First-principles data

FeRh2Pd (P4mm, #99), in the FeCo2Pd lattice / DFT (PBEsol) / net magnetic moment 0.65 μB/atom
CaNi2P2 (I4/mmm, #139), +1.2% [001] uniaxial strain / MACE-MPA-0 (machine-learned potential) / energy relative to the unstrained cell 0.866 meV/atom / uniaxial stress, positive in tension 1.590 GPa
LiBi2NbO6 (Pm, #6), +3% (010) biaxial strain / DFT (PBEsol) / hole mass (harmonic mean over directions) 2.770 m_e / energy relative to the unstrained cell 3.483 meV/atom / mean in-plane stress, positive in tension 1.536 GPa
SnSi4C5 (R3m, #160) / PET-MAD-S 1.6 (machine-learned potential) / lowest optical phonon at the zone centre (negative if imaginary) 102.5 cm⁻¹
antifluorite magnesium stannide, P = 3 GPa / PBE+D3(BJ) / volume 23.7 Å³/atom; vs experimental value: Mg2Sn (Fm-3m) at ambient pressure: volume 25.73 Å³/atom (diffraction)
SnSiO4 (I-4), +1% biaxial strain in the (110) plane / DFT (PBEsol) / lowest optical phonon at the zone centre (negative if imaginary) 114.6 cm⁻¹ / mean electronic relative permittivity 2.614 / long-wavelength refractive index (mean over directions) 1.617
cubic strontium hafnate (Pm-3m, #221) / rev-vdW-DF2 / bulk modulus 168 GPa
Hf3TiAl2C2 (P-3m1, #164), P-3m1 configuration, 17% heteroatomic pairs / DFT (PBEsol) / formation energy -0.73 eV/atom
Sn2N2S (P63/mmc) / PET-OMAD-S (machine-learned potential) (remark: doubtful: the cell is unstable against strain in DFT) / elastic constant C11 165.2 GPa / elastic constant C12 169.0 GPa / elastic constant C13 100.8 GPa / elastic constant C33 169.5 GPa / elastic constant C44 -16.44 GPa
Cu6InSn (P4/mmm) / revPBE (remark: doubtful) / density of states within about 0.2 eV of the Fermi level 0.335 states/eV per atom
CuAu-ordered copper indium sulfide, P = 2 GPa / DFT (PBEsol) / volume 20.3 Å³/atom; vs experimental value: CuInS2 (I-42d) at ambient pressure: volume 21.22 Å³/atom (diffraction)
LiPO2 (P3m1, #156) / PBE+rVV10L / hole mass (harmonic mean over directions) 0.509 m_e